As measured, GeO2 (phase not stated) has a density of 4.25 g/cm³.
Task: estimate the GGA-PBEsol result for GeO$_{2}$ (space group P1).
Answer: density 2.963 g/cm³, mean distance to the nearest neighbour 1.748 Å, lattice constant a 5.157 Å, lattice constant b 7.440 Å, lattice constant c 7.446 Å and mean distance from the Ge site to its 4 nearest neighbours 1.754 Å

Task: estimate the GGA-PBEsol result for the platinum palladium silicide PtPdSi (space group F-43m) ((001) biaxial strain, ε = +1.5%).
Answer: density 11.93 g/cm³, mean distance to the nearest neighbour 2.461 Å, shortest distance from Pd to its first shell of neighbours 2.461 Å, longest distance from Pd to its first shell of neighbours 2.461 Å and strain normal to the (001) plane -1.937 %

Q: What does GGA-PBE give for FeYAsS (space group P4/nmm) (AFM stacking of FM (100) layers)?
A: The density is 5.422 g/cm³ and the mean distance to the nearest neighbour is 2.536 Å.

Q: What does GGA-PBEsol give for Sr$_{2}$CaGa$_{3}$Si$_{3}$H$_{3}$ (space group R3)?
A: The density is 4.037 g/cm³, the lattice constant a is 7.130 Å, the lattice constant c is 14.34 Å and the mean distance from the Si site to its 3 nearest neighbours is 2.434 Å.

Task: estimate the rev-vdW-DF2 result for the molybdenum platinum selenide MoPtSe$_{4}$ (space group P-6m2).
Answer: density 8.026 g/cm³, mean distance to the nearest neighbour 2.558 Å, lattice constant a 3.381 Å, lattice constant c 12.69 Å and mean distance from the Pt site to its 6 nearest neighbours 2.559 Å

Experiment gives Sr3CdPtO6 (R-3c) a = 9.641, c = 11.594 Å (293 K, diffraction).
Q: What does GGA-PBE give for the strontium cadmium platinum oxide Sr$_{3}$CdPtO$_{6}$ (space group R-3c)?
A: The density is 6.837 g/cm³, the mean distance to the nearest neighbour is 2.228 Å, the lattice constant a is 9.729 Å, the lattice constant c is 11.85 Å and the mean distance from the Cd site to its 6 nearest neighbours is 2.376 Å.

Task: estimate the GGA-PBE result for the hafnium niobium oxide Hf$_{3}$NbO$_{8}$ (space group P-4m2).
Answer: density 9.426 g/cm³, mean distance to the nearest neighbour 2.057 Å, lattice constant a 3.583 Å, lattice constant c 10.38 Å and mean distance from the Nb site to its 4 nearest neighbours 2.043 Å

Q: What does GGA-PBE give for KGeAsCl$_{2}$ (space group P-6m2)?
A: The density is 2.824 g/cm³, the mean distance to the nearest neighbour is 2.696 Å, the lattice constant a is 4.447 Å, the lattice constant c is 8.843 Å and the mean distance from the Ge site to its 5 nearest neighbours is 2.579 Å.

Q: What does PBE+D3(BJ) give for the tantalum rhenium selenide TaReSe$_{4}$ (space group P-6m2)?
A: The density is 9.335 g/cm³, the mean distance to the nearest neighbour is 2.552 Å, the lattice constant a is 3.383 Å, the lattice constant c is 12.26 Å and the mean distance from the Ta site to its 6 nearest neighbours is 2.584 Å.

Task: estimate the GGA-PBEsol result for GeBiSbS$_{4}$ (space group I-4m2).
Answer: density 5.468 g/cm³, mean distance to the nearest neighbour 2.703 Å, lattice constant a 5.481 Å, lattice constant c 10.75 Å and mean distance from the S site to its first shell of neighbours 2.734 Å

Q: What does GGA-PBEsol give for the magnesium hafnium zirconium oxide Mg$_{2}$HfZrO$_{6}$ (space group I4/m)?
A: The density is 5.638 g/cm³, the mean distance to the nearest neighbour is 2.093 Å, the lattice constant a is 5.538 Å, the lattice constant c is 7.959 Å and the mean distance from the Mg site to its 8 nearest neighbours is 2.560 Å.

Q: What does GGA-PBEsol give for the lithium bismuth sulfide Li$_{3}$BiS$_{3}$ (space group R3c)?
A: The density is 4.054 g/cm³, the mean distance to the nearest neighbour is 2.412 Å, the lattice constant a is 10.75 Å, the lattice constant c is 8.008 Å and the mean distance from the S site to its 5 nearest neighbours is 2.481 Å.

Task: estimate the PBE+D3(BJ) result for Sn3ReS6Se2 (space group P3m1).
Answer: density 5.814 g/cm³, mean distance to the nearest neighbour 2.582 Å, lattice constant a 3.530 Å, lattice constant c 23.62 Å and mean distance from the Sn site to its 6 nearest neighbours 2.621 Å

When VSO5 (α, P4/n) is measured, the density is 3.36 g/cm³ (powder, X-ray density).
Task: estimate the GGA-PBEsol result for α-VSO$_{5}$ (AFM stacking of FM (100) layers).
Answer: density 3.382 g/cm³ and mean distance to the nearest neighbour 1.517 Å

Task: estimate the GGA-PBEsol result for the Ir-Ag-Ru-Al compound IrAgRuAl$_{9}$ (space group P4mm).
Answer: density 5.996 g/cm³, mean distance to the nearest neighbour 2.703 Å, lattice constant a 3.892 Å, lattice constant c 11.78 Å and mean distance from the Ru site to its 12 nearest neighbours 2.719 Å

Q: What does PBE+D3(BJ) give for the calcium oxide Ca$_{2}$O (space group R-3m)?
A: The density is 2.545 g/cm³, the mean distance to the nearest neighbour is 2.448 Å, the lattice constant a is 3.511 Å, the lattice constant c is 17.63 Å and the mean distance from the O site to its 6 nearest neighbours is 2.448 Å.

Q: What does rev-vdW-DF2 give for FeBrI (space group R3m)?
A: The density is 5.352 g/cm³, the mean distance to the nearest neighbour is 2.683 Å, the lattice constant a is 3.827 Å, the lattice constant c is 19.27 Å and the mean distance from the Fe site to its 6 nearest neighbours is 2.706 Å.

In experiments on IrPS (pyrite type), the density is 9.4 g/cm³ (298 K, X-ray density).
Task: estimate the LDA result for IrPS (space group Pmn2$_{1}$).
Answer: density 9.350 g/cm³, mean distance to the nearest neighbour 2.231 Å, lattice constant a 3.587 Å, lattice constant b 4.510 Å, lattice constant c 5.605 Å and mean distance from the P site to its 4 nearest neighbours 2.283 Å

Q: What does PBE+D3(BJ) give for the hafnium molybdenum sulfide HfMoS$_{4}$ (space group P2/m)?
A: The density is 5.963 g/cm³, the mean distance to the nearest neighbour is 2.450 Å, the lattice constant a is 5.690 Å, the lattice constant b is 3.365 Å, the lattice constant c is 5.857 Å and the β of the conventional cell is 90.33 °.

Task: estimate the r²SCAN result for the gallium aluminum arsenide GaAlAs$_{2}$ (space group P3m1).
Answer: density 4.486 g/cm³, mean distance to the nearest neighbour 2.455 Å, lattice constant a 4.012 Å, lattice constant c 19.64 Å and mean distance from the As site to its 4 nearest neighbours 2.456 Å

Task: estimate the PBE+D3(BJ) result for the gallium niobium telluride GaNbTe$_{4}$ (space group P2/m).
Answer: density 6.941 g/cm³, mean distance to the nearest neighbour 2.783 Å, lattice constant a 6.231 Å, lattice constant b 3.602 Å, lattice constant c 7.187 Å and β of the conventional cell 93.41 °

Q: What does PBE+D3(BJ) give for Cd2AsI (space group R3m)?
A: The density is 5.376 g/cm³, the mean distance to the nearest neighbour is 2.677 Å, the lattice constant a is 4.502 Å, the lattice constant c is 22.53 Å and the mean distance from the I site to its 4 nearest neighbours is 3.106 Å.

Task: estimate the GGA-PBE result for the calcium titanium ruthenium oxide Ca$_{2}$TiRuO$_{6}$ (space group P4/mmm).
Answer: density 4.579 g/cm³, mean distance to the nearest neighbour 2.088 Å, lattice constant a 3.877 Å, lattice constant c 7.843 Å and mean distance from the Ca site to its 12 nearest neighbours 2.752 Å

Experimentally, As (α, R-3m) has a density of 5.727 g/cm³ (293 K).
Q: What does r²SCAN give for simple cubic As?
A: The density is 6.239 g/cm³, the mean distance to the nearest neighbour is 2.712 Å, the lattice constant a is 2.712 Å and the mean distance from the As site to its 6 nearest neighbours is 2.712 Å.

Q: What does rev-vdW-DF2 give for the zirconium tin sulfide ZrSnS$_{4}$ (space group C2/m)?
A: The density is 4.082 g/cm³, the mean distance to the nearest neighbour is 2.568 Å, the lattice constant a is 13.20 Å, the lattice constant b is 3.660 Å, the lattice constant c is 6.438 Å and the β of the conventional cell is 117.8 °.

Task: estimate the GGA-PBE result for the W-Ti compound WTi (space group Imma).
Answer: density 11.79 g/cm³, mean distance to the nearest neighbour 2.702 Å, lattice constant a 3.194 Å, lattice constant b 4.518 Å, lattice constant c 9.042 Å and mean distance from the Ti site to its 8 nearest neighbours 2.801 Å

When ZrO2 (phase not stated) is measured, the density is 6.1 g/cm³ (structural zirconia ceramic).
Q: What does GGA-PBE give for rutile-type ZrO$_{2}$?
A: The density is 5.212 g/cm³, the mean distance to the nearest neighbour is 2.117 Å, the lattice constant a is 4.903 Å, the lattice constant c is 3.266 Å and the mean distance from the Zr site to its 6 nearest neighbours is 2.118 Å.

When CuAl2O4 (Fd-3m) is measured, the density is 4.55 g/cm³ (spinel, X-ray density) and a = 8.064 Å (spinel).
Task: estimate the GGA-PBEsol result for CuAl$_{2}$O$_{4}$ spinel (remark: not the ground state).
Answer: density 4.563 g/cm³, mean distance to the nearest neighbour 1.918 Å, lattice constant a 8.085 Å and mean distance from the Cu site to its 4 nearest neighbours 1.949 Å

Experimentally, CuCrO2 (R-3m) has a = 2.973, c = 17.086 Å (delafossite 3R, ceramic, 300 K, hexagonal setting, powder XRD).
Task: estimate the GGA-PBE result for the copper chromium oxide CuCrO$_{2}$ (space group R-3m).
Answer: density 5.472 g/cm³, mean distance to the nearest neighbour 1.894 Å, lattice constant a 3.009 Å, lattice constant c 17.13 Å and mean distance from the Cu site to its 2 nearest neighbours 1.858 Å

In experiments on BiSBr (Pnma), the density is 6.83 g/cm³ (298 K, X-ray).
Task: estimate the rev-vdW-DF2 result for BiSBr (space group Pmmn).
Answer: density 5.814 g/cm³, mean distance to the nearest neighbour 2.849 Å, lattice constant a 4.135 Å, lattice constant b 5.594 Å, lattice constant c 7.925 Å and mean distance from the Bi site to its 6 nearest neighbours 2.852 Å

Q: What does GGA-PBE give for In2GaBi3 (space group P3m1)?
A: The density is 6.737 g/cm³, the mean distance to the nearest neighbour is 2.883 Å, the lattice constant a is 4.755 Å, the lattice constant c is 23.32 Å and the mean distance from the Bi site to its 4 nearest neighbours is 2.915 Å.

Task: estimate the rev-vdW-DF2 result for Ge4SSeTe2 (space group P1).
Answer: density 5.406 g/cm³, mean distance to the nearest neighbour 2.596 Å, lattice constant a 6.019 Å, lattice constant b 6.023 Å and lattice constant c 11.88 Å